AgCu2Sn (Amm2), +0.75% equibiaxial strain in (100) by DFT (PBEsol) => volume per atom 15.5 A^3/atom
PtNiSi2 (Pmc21), pressure: 10 GPa by optB86b-vdW => volume per atom 13.0 A^3/atom
high quartz (silicon(IV) oxide), -1% equibiaxial strain in (10-10) by DFT (LDA) => volume per atom 13.3 A^3/atom; vs measured: unstrained SiO2 (P6222): volume 13.23 Å³/atom (diffraction)
Cu7Al (R-3m), -1.6% equibiaxial strain in (11-20) by PET-MAD-S 1.6 (machine-learned potential) => volume per atom 11.7 A^3/atom
ordered Sc0.75In0.125Al0.125N (P-42m) by DFT (PBEsol) => volume per atom 13.9 A^3/atom
LiAs (P4/mmm) by PET-MAD-S 1.6 (machine-learned potential) => volume per atom 16.1 A^3/atom; vs measured: LiAs (P21/c): volume 18.01 Å³/atom (diffraction)
Co3NiSi8 (C2/m), -1.5% biaxial strain in the (100) plane by DFT (PBEsol) => volume per atom 12.3 A^3/atom
alpha-Bi2SeO5, -1.5% equibiaxial strain in (100) by r²SCAN+D3(BJ) => volume per atom 15.5 A^3/atom; vs measured: unstrained Bi2SeO5 (Aem2): volume 15.91 Å³/atom (293 K, diffraction)
InPb4Te5 (I4/mmm), uniaxial [100] strain of -1% by DFT (r2SCAN) => volume per atom 34.0 A^3/atom
CdZnO2 (R3m) by DFT (LDA) => volume per atom 13.5 A^3/atom
alpha-trisilicon tetranitride (P31c), -1.5% equibiaxial strain in (0001) by SevenNet-0 (machine-learned potential) => volume per atom 10.5 A^3/atom; vs measured: unstrained Si3N4 (P31c): volume 10.49 Å³/atom (diffraction)
Ga6AlN7 (C2/m) by SevenNet-l3i5 (machine-learned potential) => volume per atom 9.6 A^3/atom